Computed values

According to DFT-LDA, a sheet of BiSbS3 [P21/m] (2 layers) has a valence band maximum below the vacuum level of 6.04 eV.
As measured, Bi2Te3 (rhombohedral tetradymite, R-3m) has a band gap of 0.14 eV (film, 10 layers, 300 K, ARPES). At the HSE03 level, a 2D sheet of Bi2Te3 [R-3m] (2L) shows a theoretical energy band gap of 0.77 eV.
At the r²SCAN level, a (11-20)-oriented alpha-CTa2 surface [P-3m1] (7.7 Å thick) shows a vacuum work function of 3.56 eV.
According to rSCAN, a (11-20)-oriented Cu2SeBr surface [R3m] (3.9 Å thick) has a DOS within ~0.2 eV of E_F of 0.922 states/eV per atom.
At the GGA-PBEsol level, Sb-site Sn in schafarzikite-type ZnSb2O4 (1 in every 8 substituted) (remark: doubtful) shows a net magnetic moment of the simulation cell (spin only) of 1 μ_B.
According to DFT-LDA, Cd2ZnSeTe2 [Imm2] (remark: doubtful: it includes the strain energy of another functional's geometry) has a formation energy of -0.40 eV per atom.
Measurements on NiMnSb (F-43m) find an ordered moment of 3.79 μB (for Mn, at 15 K, by polarised neutron scattering). According to AM05, half-Heusler NiMnSb [F-43m] has a DOS within ~0.4 eV of E_F of 0.298 states/eV per atom and a maximum site-projected spin moment of 3.604 μ_B.
At the MS2 level, a (100)-oriented FeTeSe surface [Pmn21] (5.6 Å thick) (remark: doubtful) shows a vacuum work function of 5.09 eV.
At the r²SCAN level, Cd3ZnSe2Te2 [P3m1] (remark: doubtful: it includes the strain energy of another functional's geometry) shows a formation energy of -0.62 eV per atom.
Measurements on ZnO (P63mc) find a volume of 11.90 Å³/atom (293 K, diffraction). According to GGA-PBEsol, rock-salt ZnO has a volume of 9.8 Å³ per atom.
At the GGA-PBEsol level, a neutral F interstitial defect in SnSi5 [I-4m2] (calculated in a cell of 30 atoms) shows a greatest distance moved by any host atom of 0.018 Å.
At the GGA-PBEsol level, a neutral Te vacancy (next to 3 Sb) in a sheet of SbInSeTe2 (calculated in a cell of 35 atoms) (remark: doubtful: the k-points may have missed a band edge, or a crossing of bands) shows a valence band maximum below the vacuum level of 4.63 eV.
At the GGA-PBE level, SiSn [Imm2] shows a theoretical HOMO-LUMO energy gap ΔE_HL of 0.000 eV.
In the lab, bulk HfO2 (phase not stated) shows a band gap of 6.0 eV. At the GGA-PBE level, a (100)-oriented HfO2 surface [P42/nmc] (3.5 Å thick) shows a theoretical energy band gap of 4.06 eV.
According to GGA-PBEsol, a (10-10)-oriented AuPd surface [R-3m] (4.9 Å thick) has a vacuum work function of 5.54 eV.
According to LAK, Al2LuLaO6 [Imm2] has a m_e* of 0.85 m_e.
At the PBE+D3(BJ) level, a 2D sheet of Sn4SSe7 [Pm] (2L) (remark: doubtful) shows a CBM depth below vacuum of 5.32 eV.
According to DFT-LDA, a 2D sheet of HfSeTe (remark: doubtful) has a vacuum work function of 5.06 eV.
According to GGA-PBEsol, a (010)-oriented Ga3InAs4 surface [Cm] (10.4 Å thick) has a CBM depth below vacuum of 3.99 eV.
According to GGA-PBEsol, Ba2PrSbO6 [Fm-3m] has a magnetic moment per atom of 0.20 μB/atom.
At the GGA-PBEsol level, AgCs5S3 [P-62m] (remark: doubtful: it includes the strain energy of another functional's geometry) shows a formation energy of -0.84 eV per atom.
At the r2SCAN+rVV10 level, a (11-20)-oriented PbTaSe2 surface [P-6m2] (3.4 Å thick) shows a vacuum work function of 4.56 eV.
According to GGA-PBEsol, Co6TiGe6 [P6/mmm] has a DOS within ~0.4 eV of E_F of 0.751 states/eV per atom.
At the GGA-PBEsol level, TiLuN2 [P4/mmm] shows a DOS within ~0.4 eV of E_F of 0.301 states/eV per atom.